DFT results

Compound & Symmetry & System & Theory & Remark & Result & measured \\
\hline
cubic ordered Hf0.75Ti0.25Zn & Im-3m, #229 & - & HSE06 hybrid DFT & - & density of states within about 0.4 eV of the Fermi energy 0.336 states/eV per atom; highest Γ-point phonon frequency of the simulation cell 249.1 cm-1 & - \\
Ba2AgAu4Sb3 & P-4m2 & - & HSE06 hybrid DFT & - & density of states within about 0.2 eV of the Fermi energy 0.232 states/eV per atom & - \\
tetragonal Ge2 Si3 Sn1 & I-4m2, #119 & - & WC & doubtful: the gap is so narrow that the bands may be crossed or inverted & calculated E_g (direct) 0.139 eV & - \\
orthorhombic Mo2 Si4 Ta1 V1 & Pmm2, #25 & - & PBEsol+DMFT & - & maximum PM-phase persistent d-shell moment 0.304 μB; largest instantaneous d-shell magnetic moment 1.888 μB; quasiparticle mass enhancement 1.180 & - \\
trigonal Al2 Ga1 P3 & P31m, #157 & - & PET-MAD-S 1.6 (machine-learned potential) & - & average volume per atom 20.5 Å³ per atom & - \\
NbPdPt & I4mm & - & DFT (PBEsol) & doubtful: differences from other cells or methods may come from unequal k-meshes, smearings or other settings; without LO-TO splitting & maximum zone-center phonon frequency (no LO-TO splitting) 203 cm-1 & - \\
tetragonal Al2 Te3 & I4_1md, #109 & - & r2SCAN meta-GGA & - & minimum optical phonon frequency ω_min at the Γ point (imaginary modes negative) 36.19 cm-1 & - \\
tetragonal Co1 Ta2 & I4/mcm, #140 & -3% isotropic strain within the (001) plane & DFT (PBEsol) & - & calculated band gap 0.00 eV & unstrained Co1 Ta2 (C16, I4/mcm): band gap 0 eV (a metal, no gap) \\
Nb5Ni & P4/mmm & - & PET-OMat-S (machine-learned potential) & - & c44 17.23 GPa; Voigt-Reuss-Hill Poisson ratio ν_VRH 0.438; polycrystalline P-wave velocity 4.930 km/s; speed of sound (shear waves, polycrystal) 1.637 km/s; Debye characteristic temperature from elastic data 215.2 K & - \\
tetragonal ordered Mg0.5Zn0.5Ag & P4/mmm, #123 & - & TM & - & average volume per atom 16.2 Å³ per atom & Mg0.5Zn0.5Ag (Fm-3m): volume 16.78 Å³/atom (diffraction) \\
cubic Cu2 Ti1 Zn1 & Fm-3m, #225 & - & WC & - & density of states within about 0.2 eV of the Fermi energy 0.433 states/eV per atom; average band velocity magnitude at E_F 4.330 10⁵ m/s & - \\
monoclinic B2 Ba1 Mg1 O5 & C2, #5 & -1% isotropic strain within the (100) plane & HSE06 hybrid DFT & - & lattice parameter a 6.414 angstrom; b lattice parameter 9.131 angstrom; cell parameter along the c axis 4.068 angstrom; mass density 3.700 g/cm^3; nearest-neighbor distance averaged over all atoms 1.576 angstrom; shortest Ba–neighbor distance in the first coordination shell 2.707 angstrom & - \\